Simulation summary

Q: What does r2SCAN+U give for a configurationally random alloy of YTi0.125V0.875O3 (Pnma)?
A: The average volume per atom is 11 Å³ per atom.

Task: estimate the r2SCAN result for a random alloy of V3SeTe3 (C2/m).
Answer: average volume per atom 23 Å³ per atom

Q: What does r2SCAN+rVV10 give for Fe2Te (P-3m1)?
A: The average volume per atom is 19 Å³ per atom.

Q: What does r2SCAN give for CNbTi (P3m1)?
A: The average volume per atom is 14 Å³ per atom.

Q: What does r2SCAN give for O12PtSr4Zr3 (P-1)?
A: The average volume per atom is 13 Å³ per atom.

Q: What does r2SCAN+rVV10 give for Ca2IrB (R3m)?
A: The average volume per atom is 22 Å³ per atom.

Task: estimate the r2SCAN+U result for a configurationally random alloy of La2NiPt0.25Mn0.75O6 (P21/c).
Answer: average volume per atom 12 Å³ per atom

Task: estimate the r2SCAN result for a configurationally random alloy of Zr5Pt0.75Sb2.25 (P63/mcm).
Answer: average volume per atom 22 Å³ per atom

Task: estimate the r2SCAN result for a configurationally random alloy of Ga0.633Ir0.367N (P63mc) (remark: Its Ir was calculated without spin, though such an ion may have a moment. In our three tests the state with spin was the lower, so these values may be a wrong state's).
Answer: average volume per atom 12 Å³ per atom

Q: What does r2SCAN give for a configurationally random alloy of Zr5Pt0.75Ir2.25 (P63/mcm)?
A: The average volume per atom is 19 Å³ per atom.

Task: estimate the r2SCAN+rVV10 result for CuPS3 (R-3).
Answer: average volume per atom 19 Å³ per atom

Task: estimate the r2SCAN+rVV10 result for Pd3P2S8 (P-3m1).
Answer: average volume per atom 23 Å³ per atom
Measurements on it find a volume of 22.54 Å³/atom (diffraction).